Calculated properties

hexagonal nickel monoantimonide by SCAN -> volume per atom 17 A^3/atom; vs experimental value: volume 17.22 Å³/atom (diffraction)
cadmium metaarsenate (space group P3̄1m) by LDA -> calculated smallest direct gap 2.257 eV